Formula & Space group & Case & Functional & Remark & Result & lab value \\
\hline
AsCuISc & P-3m1, #164 & - & r2SCAN meta-GGA & - & static dielectric constant ε$_0$ 14.7 & - \\
Bi$_2$BrLaS$_4$ & C2/m, #12 & - & r2SCAN+rVV10 & - & calculated density 6.04 g/cm^3; formation energy with respect to competing phases 80 meV per atom; cohesive energy of the solid 4.01 eV/atom & - \\
O$_6$RbVW & Ima2, #46 & element: Rb & a learned potential, harmonic, on a structure that the potential relaxed and DFT didn't & - & minimum optical mode frequency at Γ from a machine-learning force field (MLFF, imaginary modes negative) -86 cm-1; highest Γ-point phonon frequency without LO-TO splitting (machine-learning potential) 968 cm-1; MLIP-predicted frequency of the softest cell-doubling mode (negative for an unstable mode) -78 cm-1; imaginary soft-mode frequency from an ML potential (most negative value, 0 if none) -86 cm-1; maximum phonon frequency (machine-learning potential) 993 cm-1 & - \\
CuGaCl4 & P-42c & - & r2SCAN, of the electrons alone, at long wavelengths & - & refraction index 1.781; optical anisotropy Δn 0.068 & - \\
LaMg$_2$P$_2$ & P-3m1, #164 & - & GGA-PBEsol & - & line resistivity at 8 nm linewidth and 300 K (square cross-section) 36.1 micro-ohm cm & - \\
CsSnCl3 & R3m & - & r2SCAN meta-GGA & - & electronic part of the relative permittivity (ε$_{el}$) 4.51 & - \\
InNbTi$_2$ & P4/mmm, #123 & - & anisotropic Eliashberg theory in PBEsol & - & anisotropic Eliashberg T$_c$ 2.9 K & - \\
zinc-blende mercury sulfide & - & - & PBEsol, quasi-harmonic to first order & - & α$_L$ (directional mean, 300 K, PBEsol) 3.2 ppm/K; mean linear CTE (300–1000 K, PBEsol) 3.8 ppm/K; mode-averaged Grüneisen parameter at 300 K calculated with the PBEsol functional 0.37; thermal pressure coefficient αK_T at 300 K (PBEsol) 0.56 MPa/K & linear thermal expansion coefficient = 7.7 10⁻⁶/K (zincblende, 300 K) \\
Cs$_2$Te$_3$ & Cmc2$_1$, #36 & - & r2SCAN meta-GGA & - & static dielectric constant ε$_0$ 9.4 & - \\
GeO$_6$Sr$_2$Ti & P4/mmm, #123 & - & r2SCAN meta-GGA & without LO-TO splitting & highest Γ-point phonon frequency 798 cm-1 & - \\
Ge$_3$Sr$_5$ & I4/mcm, #140 & - & r2SCAN, from the Fermi surface & - & average plasma frequency ω$_p$ 1.13 eV & - \\
Bi$_2$STe$_2$ & R-3m, #166 & - & HSE06 with spin-orbit coupling & - & valence-band-edge valley splitting calculated with HSE06 0.000 meV & - \\
MgNiP$_2$ & P2$_1$/c, #14 & - & r2SCAN meta-GGA & - & total magnetic moment per atom 0.00 μB per atom & - \\
CsSb$_2$SnZn$_4$ & P4/mmm, #123 & - & r2SCAN meta-GGA & - & volume 27.2 A^3/atom & - \\
AgSTl & Pnma, #62 & - & r2SCAN+rVV10 & - & formation enthalpy -0.28 eV/atom & formation enthalpy = -72.91 kJ/mol (298 K, EMF) \\
half-Heusler TiPtSn & F-43m & - & r2SCAN meta-GGA & - & formation enthalpy -0.94 eV/atom & - \\
GaAl3O6 & R3 & temperature: 300 & PET-MAD, anharmonic (SCPH), static frequency at 300 K, on a structure that the potential relaxed and DFT didn't & - & static ω(Γ) of the lowest optical branch at T = 300 K (SCPH, MLIP) 220 cm-1 & - \\
ClGeI$_2$Tl & Cm, #8 & - & HSE06 hybrid DFT & - & theoretical minimum direct energy gap 1.04 eV & - \\
Al$_7$Be$_2$C & P-3m1, #164 & - & r2SCAN, from the optical spectrum & - & ω$_p$,intra 9.00 eV & - \\
PdSeSi & Pca2$_1$, #29 & - & r2SCAN+rVV10 & - & calculated density 6.69 g/cm^3; formation energy with respect to competing phases 119 meV per atom; cohesive energy of the solid 4.47 eV/atom & - \\
AsMgSb & I2$_1$2$_1$2$_1$, #24 & - & r2SCAN+rVV10 & - & calculated density 4.56 g/cm^3; formation energy with respect to competing phases 110 meV per atom; cohesive energy of the solid 2.89 eV/atom & - \\
BaSrO2 & Pmmn & - & r2SCAN meta-GGA & - & minimum eigenvalue of the hole effective-mass tensor 0.35 m0; valence-band DOS effective mass 4.77 m0; energy separation to the next band at the valence band maximum 0.34 eV; minimum splitting between the top two valence bands near the VBM 0.11 eV; splitting between the spin-up and spin-down valence band maxima 0.00 eV & - \\
aluminum oxyiodide & Pca2$_1$, #29 & - & optB86b-vdW & - & formation enthalpy -2.00 eV/atom & - \\
AsCuGeZr & P4/nmm, #129 & - & GGA-PBEsol & - & λ⟨ω²⟩ 70 meV²; ω$_{log}$ 20.7 meV & - \\